First-principles data

fluorite-type strontium dichloride (#225), under biaxial strain of +2% in the (001) plane by PET-OMat-S (machine-learned potential) -> elastic strain energy 5.284 meV/atom, average in-plane stress (tensile positive) 1.418 GPa
MgZnSSe (#25), under biaxial strain of +1.6% in the (010) plane by DFT (PBE) -> m<sub>h</sub>* (harmonic average over directions) 0.403 m₀, elastic strain energy 3.471 meV/atom, average in-plane stress (tensile positive) 1.579 GPa
MgZnSe2 (R-3m), +3.38% shear strain between [11-20] and [0001] by DFT (PBEsol) -> elastic strain energy 2.261 meV/atom, σ<sub>shear</sub> 1.106 GPa
NbC (columbium carbide) (#187) by PET-OMAD-S (machine-learned potential) (remark: without LO-TO splitting) -> highest phonon wavenumber at q = 0 (without LO–TO splitting) 471 cm-1; vs expt.: NbC (Fm-3m): zone-centre TO phonon = 17 THz (zone-centre optical mode, TO and LO not distinguished)
rock-salt sodium hydride by PBEsol+D3 -> cell volume per atom 13.3 A^3/atom; vs expt.: volume = 14.53 Å³/atom (diffraction)
TiNbMoRu (#216) by DFT (PBE) -> cell volume per atom 15.7 A^3/atom
NiMo (Pm-3m) by revPBE+SOC -> density of states N(E) averaged over approximately E<sub>F</sub> ± 0.2 eV 1.547 states/eV per atom, average electron speed at the Fermi level 3.301 10⁵ m/s
Ta<sub>3</sub>Ru<sub>2</sub>Ga (#123) by r2SCAN meta-GGA -> density of states N(E) averaged over approximately E<sub>F</sub> ± 0.2 eV 0.561 states/eV per atom, Hill shear modulus 78.55 GPa, polycrystalline Young's modulus (Hill) 209.0 GPa, elastic constant C<sub>11</sub> 417.2 GPa, elastic constant C<sub>12</sub> 111.0 GPa, elastic constant C<sub>13</sub> 134.0 GPa
anatase (titanium(IV) oxide), under biaxial strain of +3% in the (110) plane by DFT (PBEsol) -> calculated direct band gap 2.293 eV; vs expt.: unstrained TiO2 (anatase, I41/amd): smallest direct gap = 3.5 eV
perovskite-type YRh<sub>3</sub>B (#221) by DFT (PBEsol) (remark: without LO-TO splitting) -> highest phonon wavenumber at q = 0 (without LO–TO splitting) 548 cm-1
B2 TiOs (#221), in the unit cell of TiMo by DFT (PBEsol) -> density of states N(E) averaged over approximately E<sub>F</sub> ± 0.2 eV 0.219 states/eV per atom, polarization-averaged intraband plasma energy 4.163 eV, direction-averaged ρλ 21.26 10⁻¹⁶ Ω m²
LiGaSe<sub>2</sub> (lithium gallium diselenide) (#122) by DFT-LDA -> m<sub>h</sub>* (harmonic average over directions) 0.414 m₀, Hill shear modulus 17.67 GPa, polycrystalline Young's modulus (Hill) 46.62 GPa, elastic constant C<sub>11</sub> 58.50 GPa, elastic constant C<sub>12</sub> 29.91 GPa